Compound, Symmetry, Case, Theory, Remark, Result, measured
beta-sodium azide, -, at 9 GPa, DFT (PBEsol), -, lowest q = 0 optical phonon frequency ν_opt (minus sign if imaginary) 153.1 cm^-1, -
ordered Mg0.5Zn0.5Se, No. 160, -, DFT (PBEsol), -, single-crystal elastic constant C13 35.77 GPa; single-crystal elastic constant C33 97.11 GPa; single-crystal elastic constant C44 15.95 GPa; Poisson's ratio (Voigt–Reuss–Hill average) 0.339; aggregate compressional wave velocity VP 4.393 km/s; transverse elastic wave velocity in the polycrystal 2.170 km/s, -
N2 Si1 Ti3, No. 38, -, DFT (PBEsol), -, lowest q = 0 optical phonon frequency ν_opt (minus sign if imaginary) 122.1 cm^-1, -
Ag1 Al1 Ti2, No. 156, -, DFT (r2SCAN), -, mean atomic volume 17 Å^3/atom, -
Cu1 Rh1, No. 164, at the lattice parameters of RuRh, DFT (PBEsol), without LO-TO splitting, top zone-centre optical mode 228 cm^-1, -
indium metal, No. 139, uniaxial strain ε = -2.4% along [100], DFT (r2SCAN), -, mean atomic volume 26 Å^3/atom, unstrained In (I4/mmm): volume 26.02 Å³/atom (diffraction)
cubic boron monoarsenide, No. 216, uniaxial strain ε = +3% along [111], DFT (PBEsol), -, mean atomic volume 14 Å^3/atom, unstrained BAs (F-43m): volume 13.63 Å³/atom (diffraction)
2H-silver indium oxide, No. 194, -, PET-OMAD-S (machine-learned potential), -, single-crystal elastic constant C44 10.39 GPa; Poisson's ratio (Voigt–Reuss–Hill average) 0.384, -
stishovite (SiO2), P42/mnm, -, DFT-LDA, -, effective mass of electrons 0.47 mₑ, "SiO2 (amorphous): electron mass 0.5 m_e (film, tunnelling effective mass, thermally grown thin oxide, Fowler-Nordheim tunnelling)"
B1 In1 N2, No. 115, -, PET-OMAD-S (machine-learned potential), doubtful, "average κL at 300 K 37.77 W/m·K; lattice contribution to the thermal conductivity normal to the c axis at 300 K 39.19 W/m·K; c-axis component of the lattice thermal conductivity tensor at 300 K 34.93 W/m·K; mean phonon thermal conductivity κph at 300 K, excluding phonon-isotope scattering 38.07 W/m·K", -
antifluorite Rb2S, Fm-3m, -1.2% biaxial strain in the (110) plane, PET-OMat-S (machine-learned potential), -, mean atomic volume 40 Å^3/atom, unstrained Rb2S (Fm-3m): volume 37.31 Å³/atom (diffraction)
rock-salt SrTe, Fm-3m, -, PET-OMAD-S (machine-learned potential), -, Voigt–Reuss–Hill shear modulus 20.38 GPa; Young's modulus (Voigt–Reuss–Hill average) 50.55 GPa; single-crystal elastic constant C11 80.72 GPa; single-crystal elastic constant C12 8.35 GPa; single-crystal elastic constant C44 13.60 GPa; Poisson's ratio (Voigt–Reuss–Hill average) 0.241, -
MoP, P-6m2, -, DFT (PBEsol), -, a 3.207 Å; lattice parameter c 3.173 Å; density ρ 7.459 g/cm3; nearest-neighbor distance averaged over all atoms 2.438 Å, "a = 3.23, c = 3.2 Å (WC type), density 7.34 g/cm³ (hexagonal, 298 K)"
Al1 Rh1 Ta1 Ti1, No. 99, -, DFT (r2SCAN), -, N(E) within ~0.2 eV of EF 0.624 states/eV per atom; Fermi-surface average of vF 3.041 10⁵ m/s; Voigt–Reuss–Hill shear modulus 85.83 GPa; Young's modulus (Voigt–Reuss–Hill average) 220.1 GPa; single-crystal elastic constant C11 342.1 GPa; single-crystal elastic constant C12 78.37 GPa, -
C3 Ta2 Zr1, No. 139, -, optB88-vdW, -, ΔEf -0.9 eV atom⁻¹, -
La1 Pt5, No. 191, -, DFT-LDA, -, N(E) within ~0.2 eV of EF 0.701 states/eV per atom, -
Li, Im-3m, at 2 GPa, MEAM (force field), -, mean atomic volume 19 Å^3/atom, "Li (Im-3m) at ambient pressure: volume 21.61 Å³/atom (293 K, diffraction)"
C3 Hf1 Ti2, No. 164, -, DFT (r2SCAN), without LO-TO splitting, top zone-centre optical mode 700 cm^-1, -
Ge1 Hf3, No. 223, -, DFT (PBEsol), -, density ρ 13.02 g/cm3; nearest-neighbor distance averaged over all atoms 2.766 Å; a 5.373 Å; average nearest-neighbor distance at the 14-coordinate Hf site 3.122 Å, -
Al1 Li2 Zn1, No. 216, "SL with (m, n) = (1, 1)", PBE+D4, -, ΔEf -0.2 eV atom⁻¹, -
alpha-NaFeO2-type potassium bismuth disulfide, -, -, DFT (PBE), -, ΔEf -0.8 eV atom⁻¹, -
aluminium antimonide, No. 216, -, GW (G₀W₀@PBE), -, calculated band gap 1.7 eV, "band gap 1.58 eV (sphalerite, 300 K, indirect)"
In1 Nb1, No. 221, -, DFT (PBEsol), -, mean atomic volume 19 Å^3/atom, -
K4CdSb2, R-3m, -, DFT-LDA, -, single-crystal elastic constant C13 6.89 GPa; single-crystal elastic constant C33 35.11 GPa; single-crystal elastic constant C44 3.25 GPa; Poisson's ratio (Voigt–Reuss–Hill average) 0.308; aggregate compressional wave velocity VP 2.800 km/s; transverse elastic wave velocity in the polycrystal 1.475 km/s, -
zinc silicon nitride, No. 160, -, SevenNet-l3i5+D3(BJ) (machine-learned potential), -, lowest q = 0 optical phonon frequency ν_opt (minus sign if imaginary) 166.2 cm^-1, -
Cu1 Ni1 Sn1, No. 156, -, DFT (PBEsol), without LO-TO splitting, top zone-centre optical mode 229 cm^-1, -
damiaoite (PtIn2), -, -, PET-OMAD-S (machine-learned potential), -, bulk modulus K 99 GPa, -
NaNGeO, R3m, -, DFT (r2SCAN), -, mean atomic volume 17 Å^3/atom, -
rock-salt ScS, Fm-3m, at 8 GPa, DFT (r2SCAN), without LO-TO splitting, top zone-centre optical mode 358 cm^-1, -
B4 zinc monoxide, -, uniaxial strain ε = +1.5% along [0001], DFT (PBEsol), -, transverse elastic wave velocity in the polycrystal 2.660 km/s; elastic Debye temperature θD 391.8 K, "unstrained ZnO (P63mc): transverse speed of sound 2.86 km/s (298 K); unstrained ZnO (zincite, P63mc): Debye temperature 410 K (from elastic constants)"
CuAu-ordered Ga0.5Al0.5N, -, ε_biax = +0.8% in the (001) plane, PBEsol on HSE06 bands + SOC, -, "electron mobility perpendicular to the strained plane at 300 K 887.9 cm²/(V s); μh (300 K, directional average) 49.17 cm²/(V s); average hole mobility in the strained plane at 300 K 50.90 cm²/(V s); μp normal to the strained plane at 300 K 45.71 cm²/(V s)", "Ga0.5Al0.5N (alloy, P63mc): electron mobility 74 cm²/(V s) (film, 4.4e+18 carriers per cm³, n-type, Si-In co-doped); Ga0.5Al0.5N (alloy, wurtzite, P63mc): hole mobility 2.7 cm²/(V s) (film, 2.2e+17 carriers per cm³, p-type, Mg-doped, on AlN/sapphire template)"
CsK3Cl4, Pm-3m, -, DFT (PBEsol), -, transverse elastic wave velocity in the polycrystal 1.892 km/s; elastic Debye temperature θD 194.0 K, -